Computed values

Crystal  Space group  System  experiment  Method  Remark  Result
TiNb2Mn3  P4/mmm, #123  -  -  MS1  doubtful: it includes the strain energy of another functional's geometry  formation energy -0.25 eV per atom
Au2GeTe3  Imm2  -  -  HSE06  -  calculated band gap 0.00 eV
Mo4CoRh  F-43m, #216  same cell size and shape as Cr4CoRh  -  TPSS  -  density of states within about 0.2 eV of the Fermi level 0.654 states/eV per atom
IrYF6  R-3, #148  -  -  SevenNet-0 (machine-learned potential)  -  elastic constant C44 18.76 GPa; Poisson's ratio (Hill average) 0.239; longitudinal speed of sound in a polycrystal 2.481 km/s; transverse speed of sound in a polycrystal 1.453 km/s; elastic Debye temperature 190.3 K
TaTi2Cr4Mo  Pmmm, #47  -  -  r2SCAN  -  formation energy 0.26 eV per atom
Zr6O2N  P-31m  on the lattice of Zr6C2N  -  SevenNet-0 (machine-learned potential)  -  elastic constant C44 46.18 GPa; Poisson's ratio (Hill average) 0.332; longitudinal speed of sound in a polycrystal 5.708 km/s; transverse speed of sound in a polycrystal 2.862 km/s; elastic Debye temperature 370.5 K
PdS2  Pnnm  +2.4% biaxial strain in the (100) plane  unstrained PdS2 (Pbca): volume = 18.99 Å³/atom (diffraction)  PBEsol  -  volume 17.5 Å³ per atom
fcc Ar  -  -  -  r2SCAN+D3(BJ)  doubtful  hole mass (harmonic mean over directions) 2.755 m_e
CdZn6Se7  R3m, #160  (0001) biaxial strain, ε = +1.5%  -  r2SCAN+D3(BJ)  -  electron effective mass 0.12 electron masses
hunchunite (Au2Pb)  -  (001) biaxial strain, ε = -0.5%  -  EAM (force field)  -  energy relative to the unstrained cell 0.305 meV/atom; mean in-plane stress, positive in tension -0.466 GPa
LuGaO3  Imma, #74  -  -  LAK  doubtful: it includes the strain energy of another functional's geometry  formation energy -2.94 eV per atom
Ag2CuIn  P3m1, #156  at a pressure of 16 GPa  -  r2SCAN  doubtful  density of states within about 0.2 eV of the Fermi level 0.230 states/eV per atom; mean Fermi velocity 11.40 10⁵ m/s